Pb2MgTeO8 in No. 65 was studied in r²SCAN, where its Eg (r2SCAN, no SOC) equals 0.47 eV.
La4ScZn in No. 123 was studied in r²SCAN, where its reflectance (λ = 450 nm) equals 64 %, its reflectance (λ = 550 nm) equals 66 %, its reflectance (λ = 633 nm) equals 66 % and its reflectance (λ = 650 nm) equals 66 %.
Within r2SCAN+U, BaMnIrO6 in No. 149 is found to have an E_above_hull of 0.0 meV atom⁻¹, a crystal density of 6.13 g cm⁻³ and a ΔHf (incl. SOC) of -1.809 eV atom⁻¹.
K6AgF12 in No. 148 was studied in r²SCAN, where its EFG tensor eigenvalue Vzz for K equals 1.70 ×10²¹ V/m², its η of the EFG at K equals 0.60, its size of the K NMR quadrupolar coupling CQ equals 2.47 MHz, its highest K NQR frequency equals 1.31 MHz, its EFG tensor eigenvalue Vzz for Ag equals 0.175 ×10²¹ V/m² and its η of the EFG at Ag equals 0.00.
Na2SrV4O12 in P4/nbm was studied in r2SCAN shifted to the HSE06 gap, where its photon energy at which the direct absorption coefficient reaches 1 μm⁻¹ equals 4.63 eV, its calculated excess of the optical onset over the energy gap equals 0.06 eV, its photon energy at which the direct absorption coefficient reaches 10 μm⁻¹ equals 4.83 eV, its coefficient of direct absorption for 589 nm light equals 0.00 per μm and its ideal PCE at 0.5 μm absorber thickness (direct transitions only) equals 0.0 %.
Sr4Fe3O10 in No. 2 was studied in r2SCAN+U shifted to the HSE06 gap, where its calculated excess of the optical onset over the energy gap equals 0.04 eV, its photon energy at which the direct absorption coefficient reaches 10 μm⁻¹ equals 1.02 eV, its coefficient of direct absorption for 589 nm light equals 19 per μm and its ideal PCE at 0.5 μm absorber thickness (direct transitions only) equals 27.3 %.
Within r²SCAN, GdBiCu2O2S2 in P4mm is found to have a net magnetization of 0.00 μB/atom.
Within r²SCAN, Ca2PdGa3 in P63/mmc is found to have an average QTAIM charge of Ca of 1.32 e, an average QTAIM charge of Pd of -1.14 e and an average QTAIM charge of Ga of -0.50 e.
CeMnSi2 in No. 63 was studied in r²SCAN, where its largest spin magnetic moment in an atom-centered sphere equals 3.41 Bohr magnetons. Experimentally, CeMnSi2 (Cmcm) has an ordered moment of 2.24 μB (for Mn, 2 K, neutron powder diffraction).
Within r²SCAN, Ca4Ir8P7 in No. 11 is found to have a formation energy from the elements of -1.00 eV atom⁻¹.
Within r2SCAN+rVV10, Y6Au2TeSe3 in No. 12 is found to have a formation energy from the elements of -1.58 eV atom⁻¹.
Within r²SCAN, CuMg2TeO6 in No. 1 is found to have an elastic modulus c44 of 49.7 GPa, an elastic modulus c55 of 65.6 GPa, an elastic modulus c66 of 81.7 GPa, an elastic modulus c14 of 3.0 GPa, an elastic modulus c15 of -3.9 GPa and an elastic modulus c16 of 18.8 GPa.
Li2HgSnF8 in No. 65 was studied in r2SCAN shifted to the HSE06 gap, where its static index of refraction (electronic only) equals 1.52, its electronic part of the relative permittivity (εel) equals 2.30, its n at 589 nm equals 1.53, its optical anisotropy Δn in the long-wavelength limit equals 0.081, its Δn(589 nm) equals 0.088 and its constringence equals 60.
Ni5ZnS in No. 123 was studied in r²SCAN, where its unscreened intraband plasma energy equals 2.54 eV, its minimum unscreened plasma energy over polarizations equals 2.34 eV, its lowest plasmon energy equals 16.73 eV, its localised surface plasmon Q factor (−ε1/ε2) for 633 nm light equals 0.45, its fraction of incident sunlight absorbed by an opaque specimen equals 34 % and its daylight transmittance of a 10 nm film equals 22 %.
Ca2Pd3In in No. 166 was studied in r²SCAN, where its size of the Pd NMR quadrupolar coupling CQ equals 160 MHz, its highest Pd NQR frequency equals 46.5 MHz, its EFG tensor eigenvalue Vzz for In equals -11.4 ×10²¹ V/m², its η of the EFG at In equals 0.00, its size of the In NMR quadrupolar coupling CQ equals 213 MHz and its highest In NQR frequency equals 35.5 MHz.
Within r²SCAN, Rb3CuO2 in No. 14 is found to have an n-type DOS effective mass of 0.76 mₑ, an electron effective density of states (Nc) at 300 K of 1.7e+19 cm⁻³, an energy separation to the next conduction band of 0.76 eV, a valence-band hole effective mass of 36 mₑ, a density of states effective mass of holes of 23 mₑ and a valence band effective density of states Nv at 300 K of 2.7e+21 cm⁻³.
TmAu4 in I4/m was studied in r²SCAN, where its formation energy from the elements equals -0.66 eV atom⁻¹.
Within r²SCAN, Sr2Au8Bi in No. 12 is found to have a worst-axis ρ0λ of 28.5 ×10⁻¹⁶ Ω m².
Within r²SCAN, La2Au2Al in C2/m is found to have a minimum gold–aluminum bond distance d_min of 2.57 angstrom and a minimum lanthanum–gold bond distance d_min of 3.22 angstrom.
K2MgSnTe4 in No. 121 was studied in r2SCAN+rVV10, where its calculated direct gap Eg,dir with spin-orbit coupling included equals 1.34 eV.
Fr2RbNbF6 in No. 225 was studied in r²SCAN, where its volume equals 21.7 A^3/atom.
Sc2Ge in Pnma was studied in r²SCAN, where its worst-axis ρ0λ equals 84.3 ×10⁻¹⁶ Ω m².
Within r²SCAN, CaZn2 in No. 194 is found to have a n(Zn 3d) per atom summed over filled states of 10 and a centre of gravity of the occupied Zn 3d states with respect to the Fermi energy of -7.32 eV.
Y3Mg3CuGa2 in No. 189 was studied in r²SCAN, where its electronic DOS at the Fermi energy equals 0.40 per eV per atom.